Calculated properties

According to r2SCAN meta-GGA, GaNbZr in #139 has a modulus of rigidity of 48 GPa and an elastic modulus (E) of 130 GPa.

According to r2SCAN meta-GGA, the (21-30) Ti$_{3}$Zr surface in #194 has a γ$_{surf}$ of 2.0 J/m2.

At the r2SCAN meta-GGA level, Fe$_{5}$ZrSi$_{3}$ in #176 shows a modulus of rigidity of 68 GPa and an elastic modulus (E) of 178 GPa.

According to r2SCAN meta-GGA, ZnEr$_{2}$Ge$_{3}$ in #62 has a ΔE$_{f}$ of -0.7 eV atom⁻¹.

According to HSE06 hybrid DFT, defect chalcopyrite ZnGa2Te4 in I-4 has a ΔE$_{f}$ of -0.5 eV atom⁻¹.

At the r²SCAN+rVV10 level, Ga$_{3}$CuBa in #63 shows a compression modulus of 62 GPa.

At the evGW0 from r²SCAN level, pyrite-type MgSe2 in Pa-3 shows an evGW0 direct band gap of 3.60 eV.

At the HSE06 hybrid DFT level, Ga$_{2}$MgH$_{8}$ in #164 shows a calculated E$_{g}$ (direct) of 5.48 eV.

According to r²SCAN+rVV10, wurtzite zinc telluride in #186 has a modulus of rigidity of 25 GPa and an elastic modulus (E) of 64 GPa. Experimentally, ZnTe (F-43m) has a shear modulus of 23.5 GPa and a Young's modulus of 61.3 GPa (bulk sample, nanoindentation).

According to r²SCAN+rVV10, GaAlSe3 in Cc has a modulus of rigidity of 25 GPa and an elastic modulus (E) of 61 GPa.

At the r2SCAN meta-GGA level, InNaSi$_{2}$O$_{6}$ in #15 shows a hole polaron level depth (ε$_{pol}$ − E$_{VBM}$) of 2.39 eV and a self-trapping energy for holes of 0.89 eV.

At the the study of a defect (r²SCAN, against HSE06's band edges) level, Fe on the Ag site (Fe$_{\mathrm{Ag}}$) in CdAg$_{2}$SiS$_{4}$ in #121 shows a defect formation energy (DFE) with E$_{F}$ at the center of the band gap, under defect-favoring growth conditions of 0.72 eV.

At the r²SCANh level, Ag$_{4}$In$_{3}$AlSe$_{8}$O$_{32}$ in #12 shows a V/N of 14 Å3/atom.

According to r²SCAN, against HSE06's band edges, P in an interstitial position (P$_{\mathrm{i}}$) in α-zirconium tungstate has a donor ionization energy ΔE$_{D}$ from the conduction band edge of 1.54 eV, an acceptor level above the VBM of 3.64 eV and a trap depth of the deepest defect level, relative to the nearest band edge of 2.20 eV.

At the DD-RSH-CAM with spin-orbit coupling level, strontium zincate (SrZnO$_{2}$) in #62 shows a calculated bandgap energy of 5.3 eV. When SrZnO2 (Pnma) is measured, the band gap is 3.95 eV (nanostructure, optical absorption edge).

According to r²SCAN+rVV10, AlPtMg$_{2}$ in #194 has a particle elongation (Gibbs–Wulff construction) of 1, an ECS flatness of 1.3, a dominant facet family's share of the equilibrium crystal shape (ECS) area of 26 %, a ⟨γ⟩_Wulff of 1.363 J/m2, a formation energy of a 5-nanometer particle of -0.541 eV atom⁻¹ and a sphericity Ψ of the equilibrium particle shape of 0.95.